Computed values

At the GGA-PBEsol level, a film, in (110) orientation, of CdS (film thickness ~10 Å) shows a lattice parameter a of 4.124 Å, a b-axis length of 5.833 Å, a ⟨dNN⟩ of 2.484 Å and a distance between the outermost atomic planes of 8.567 Å.

At the r²SCAN level, KNaH2SeS (Pm) shows a lattice parameter a of 4.266 Å, a b-axis length of 5.105 Å, a c of 6.281 Å, a ρ of 2.156 g/cm³, a ⟨dNN⟩ of 1.894 Å and a nearest-neighbor distance averaged over S atoms of 1.346 Å.

At the r²SCAN level, a sheet of CrSiTe3 shows a lattice parameter a of 6.832 Å and a distance between the outermost atomic planes of 3.458 Å.

At the r²SCAN level, TaTe4 (P4/mcc) shows a lattice parameter a of 6.618 Å, a c of 6.919 Å, a ρ of 7.577 g/cm³, a ⟨dNN⟩ of 2.892 Å and a separation of the closest pair of atoms of 2.892 Å. In the lab, TaTe4 (P4/mcc) shows a = 6.515, c = 6.811 Å (X-ray diffraction).

At the GGA-PBEsol level, SiGe3N4O2 (P1) shows a lattice parameter a of 5.072 Å, a b-axis length of 5.448 Å and a c of 5.452 Å.

At the r²SCAN level, hafnium on the niobium site in TaNbP4 (Cm) (1/6 substitution) shows a lattice parameter a of 8.887 Å, a b-axis length of 3.291 Å, a c of 7.571 Å, an average distance from the dopant site to its 11 nearest neighbors of 2.802 Å and a ΔV/V (per-atom volumes) of 0.606 %.

At the GGA-PBEsol level, gold on the platinum site in PtPdSi (I-4m2) (+3% (001) epitaxial strain, dopant fraction 1/8) shows a lattice parameter a of 4.125 Å, a c of 5.511 Å, an average distance from the dopant site to its 10 nearest neighbors of 2.731 Å and a ΔV/V (per-atom volumes) of 0.214 %.

According to GGA-PBEsol, arsenic on the tellurium site (next to 3 Sn) in ZrSn3Te8 (R-3m) (6.25% As doping) has a lattice parameter a of 7.921 Å, a c of 20.31 Å, an average distance from the dopant site to its 3 nearest neighbors of 2.726 Å and a ΔV/V (per-atom volumes) of -0.931 %.

At the GGA-PBE level, aluminum on the mercury site in CdHgTe2 (R3m) (1/7 substitution) shows a lattice parameter a of 4.689 Å, a c of 22.93 Å, an average distance from the dopant site to its 4 nearest neighbors of 2.686 Å and a ΔV/V (per-atom volumes) of -0.599 %.

At the r²SCAN level, Al3InPAs2Sb (Amm2) shows a lattice parameter a of 3.780 Å, a b-axis length of 10.80 Å and a c of 7.898 Å.

According to GGA-PBE, Sn substituting for Tl in Li3TlTe3 (Pm-3m) (1 in 8) has a lattice parameter a of 6.021 Å, an average distance from the dopant site to its 6 nearest neighbors of 2.919 Å and a ΔV/V (per-atom volumes) of -0.119 %.

According to GGA-PBE, sphalerite-type CdSe has a lattice parameter a of 6.208 Å. When it is measured, a = 6.04 Å (zincblende, 298 K).